DFT results

Na3SbCo2O6 in C2/m, (010) surface, 9.1 Å film by PBEsol -> valence band maximum below the vacuum level 3.24 eV
(001) orthorhombic EuH₂ surface in Pnma, orthorhombic, 10.4 Å thick film by BEEF-vdW -> maximum site-projected spin moment 6.652 μ_B
(110) tetragonal ZrWO₄ surface in I4₁/amd, tetragonal, 3.5 Å thick film by r2SCAN -> surface energy per unit area 0.91 J m⁻²
tetragonal Y₅Al₃C₄ in P4/mbm, tetragonal by r2SCAN -> N(E) within ~0.4 eV of EF 0.282 states/eV per atom
orthorhombic La₇Ir₂Te₂ in Imm2, orthorhombic, neutral Te on the Ir site (Te_Ir), 33-atom supercell, elemental reference states by vdW-DF-C09 (remark: doubtful: it includes the strain energy of another functional's geometry) -> ΔEf -1.52 eV
tetragonal ZrSiO₄ in I4₁/amd, tetragonal, Pd dopant on a Zr site (Pd_Zr), 1/6 substitution by DD-r²SCANH -> theoretical largest energy gap near the Fermi level 3.495 eV, theoretical electronic gap between occupied and empty levels 2.569 eV; vs measured: undoped ZrSiO4 (I41/amd): band gap 7.1 eV (estimate from synchrotron-excited luminescence spectra)
Li, film, in (0001) orientation,, ~15 Å thick, outermost Li replaced by Mg by PBEsol -> workfunction 3.94 eV
AlBiS2 in R-3m, (11-20) surface, 8.7 Å film by mBEEF -> workfunction 5.03 eV
tetragonal V₂Se in P4/nmm, tetragonal by r²SCAN+D3(BJ) -> average volume per atom 15.5 Å3/atom
hexagonal PtAu₁₅ in P-6m2, hexagonal by PBEsol -> N(E) within ~0.4 eV of EF 0.331 states/eV per atom
(100) tetragonal NiAu surface in P4/nmm, tetragonal, 11.3 Å thick film by r2SCAN -> theoretical band gap 0.00 eV
Nb3In in P4/mmm by r2SCAN -> cell parameter a 3.435 Å, c 6.391 Å, volumetric mass density 8.668 g/cm³, average nearest-neighbour interatomic distance 2.872 Å, average distance between Nb and its 9 nearest neighbours 2.899 Å
(100) orthorhombic Mg₂YIn₃ surface in Cmmm, orthorhombic, 9.0 Å thick film by MS0 -> N(E) within ~0.2 eV of EF 0.605 states/eV per atom
monoclinic InSiS₃ in C2/m, monoclinic, 2D form, 1L nanosheet by PBEsol+D3(BJ) -> theoretical lowest direct bandgap 1.402 eV
AgInZrTe3 in P21/m, (010) surface, 6.1 Å film by mBEEF -> workfunction 5.02 eV
orthorhombic CoPt₃Cu₂ in Pmm2, orthorhombic by PBEsol (remark: without LO-TO splitting) -> highest phonon wavenumber at q = 0 (without LO–TO splitting) 251 cm^-1
Ti2AlC MAX phase in P63/mmc, Sn substituting for Ti, 1 in 16 by LDA (remark: doubtful: it includes the strain energy of another functional's geometry) -> ΔE_sub 3.59 eV
(100) tetragonal BaMgPtGe₂ surface in I-4m2, tetragonal, 8.8 Å thick film by SG4 (remark: doubtful: it includes the strain energy of another functional's geometry) -> surface energy per unit area 0.89 J m⁻²
orthorhombic Sn₃CuO₄ in Amm2, orthorhombic by LDA -> N(E) within ~0.2 eV of EF 0.254 states/eV per atom
rhombohedral Ca₂Rh₃As in R-3m, rhombohedral, neutral As vacancy defect (Vac_As), 24-atom supercell, elemental reference states by r2SCAN -> ΔEf 4.00 eV
orthorhombic LaZn₅Ga₂ in Immm, orthorhombic, Al dopant on a Ga site (Al_Ga), 1/8 substitution by r²SCAN+D3(BJ)-ATM (remark: doubtful: it includes the strain energy of another functional's geometry) -> ΔE_sub 0.31 eV
hexagonal CaP in P-62m, hexagonal, As dopant on a P site (As_P) (site 2 of 2), 1/36 substitution by HSE06 -> cell parameter a 7.650 Å, c 5.717 Å, d_avg (doped site to nearest atom) 2.416 Å, ΔV_atom/V_atom 0.249 %
(110) tetragonal HfCu₂ surface in I4/mmm, tetragonal, 6.9 Å thick film by r2SCAN -> workfunction 4.20 eV
V8Ru in I4/mmm, (110) surface, 18.8 Å film by r2SCAN -> workfunction 4.88 eV